Formula; Space group; Case; Method; Remark; Result; observed
ZrSeTe; P63mc; sheet, 5 layers; HSE06+D3(BJ); -; calculated direct gap Eg,dir 0.911 eV; -
AgSnSb(110); F-43m; 7.1 Å thin film; HSE06 hybrid DFT; -; calculated direct gap Eg,dir 0.673 eV; -
boron monoselenide (BSe); P-3m1; -; HSEsol; -; "calculated direct gap Eg,dir 4.109 eV; harmonic mean of the directional hole effective masses 0.614 m₀"; -
indium monobismuthide (InBi); P6₃mc; (11-20) facet, 7.1 Å thin film; r2SCAN meta-GGA; -; calculated direct gap Eg,dir 0.902 eV; -
HfPt₂S₃Se₃; Cm; two-dimensional (2D) nanosheet, 2 ML; HSE03; -; calculated direct gap Eg,dir 1.369 eV; -
LaAgInGa(110); F-43m; 5.0 Å thin film; HSE12+SOC; doubtful: the gap is so narrow that the bands may be crossed or inverted; calculated direct gap Eg,dir 0.111 eV; -
cadmium monosulfide (CdS); R3m; -; HSE12s; -; calculated direct gap Eg,dir 2.270 eV; CdS (P63mc): band gap = 2.4 eV (bulk)
aragonite CaCO3; Pnma; (001) surface, 15.9 Å film; HISS; -; calculated direct gap Eg,dir 6.370 eV; -
CrSi2; Fddd; -; HSE06 hybrid DFT; -; calculated direct gap Eg,dir 1.033 eV; CrSi2 (P6222): smallest direct gap = 0.67 eV (optical absorption)
MgZnSe₂(100); Pmn2₁; 4.1 Å thin film; HSE06 hybrid DFT; -; calculated direct gap Eg,dir 3.753 eV; -
dilithium hexafluorozirconate (Li₂ZrF₆); P-31m; (11-20) facet, 10.0 Å thin film; HISS; -; calculated direct gap Eg,dir 9.204 eV; -
CuPbAsO₄; P-1; -; HISS+SOC; -; calculated direct gap Eg,dir 3.852 eV; -
BaCaO2; Pnma; -; DFT (PBEsol); -; calculated direct gap Eg,dir 2.815 eV; -
Si₂CGe(100); Fmm2; 12.2 Å thin film; r2SCAN meta-GGA; -; calculated direct gap Eg,dir 1.043 eV; -
UBi₂O₆(11-20); P-3m1; 3.9 Å thin film; HISS; -; calculated direct gap Eg,dir 4.557 eV; -
Ag2ZnIn2S5; Cm; (010) surface, 6.0 Å film; r2SCAN meta-GGA; -; calculated direct gap Eg,dir 0.437 eV; -
KLi2AsBr6; R-3; (11-20) surface, 13.4 Å film; HSEsol; -; calculated direct gap Eg,dir 3.607 eV; -
MgPb₃S₂Se₂(11-20); R3m; 10.3 Å thin film; HSE06 hybrid DFT; -; calculated direct gap Eg,dir 1.213 eV; -
hafnium(IV) sulfide (HfS₂); R-3m; two-dimensional (2D) nanosheet, 3 ML; HSE06+D3; -; calculated direct gap Eg,dir 2.906 eV; -
Zn₅S₂Te₃(100); I-4m2; 8.2 Å thin film; HSE12s; -; calculated direct gap Eg,dir 2.446 eV; -
Sr₂CuGaO₃S(100); P4/nmm; 7.7 Å thin film; HSE06 hybrid DFT; -; calculated direct gap Eg,dir 1.228 eV; bulk Sr2CuGaO3S (P4/nmm): band gap = 2.43 eV (powder, diffuse reflectance)
InGa₄AsSb₄(100); Imm2; 6.5 Å thin film; HSE06 hybrid DFT; -; calculated direct gap Eg,dir 0.799 eV; -
MgCd₄Se₅; -; slab model of the (010) surface, roughly 9 Å in thickness, a {110} face of the cubic parent, outermost selenium substituted with sulfur; GAM; -; calculated direct gap Eg,dir 1.810 eV; -
Pb3Sn2SeTe4; Imm2; (100) surface, 8.9 Å film; HISS; -; calculated direct gap Eg,dir 1.081 eV; -
hexagonal lanthanum oxysulphide; -; -; DFT (PBEsol); -; calculated direct gap Eg,dir 3.170 eV; -
Ba₂HgAsBi(100); Cmc2₁; 4.8 Å thin film; DFT (PBEsol); -; calculated direct gap Eg,dir 0.669 eV; -
In₂AlAs₂Sb(010); Cm; 10.8 Å thin film; r2SCAN meta-GGA; -; calculated direct gap Eg,dir 1.286 eV; -
Na₂HOBr(010); P2₁/m; 7.4 Å thin film; HISS+SOC; -; calculated direct gap Eg,dir 5.726 eV; -
Cs₂PtF₄Cl₂; I4/mmm; -; HSE12; -; calculated direct gap Eg,dir 4.267 eV; -
KNaZnSe₂(001); C2/c; 5.4 Å thin film; HSE06 hybrid DFT; -; calculated direct gap Eg,dir 2.865 eV; -
In2Ga2S3Se; Cm; -; rev-vdW-DF2; -; calculated direct gap Eg,dir 0.729 eV; -
Rb₂PtH₆; Fm-3m; -; HSE06 hybrid DFT; -; calculated direct gap Eg,dir 5.117 eV; -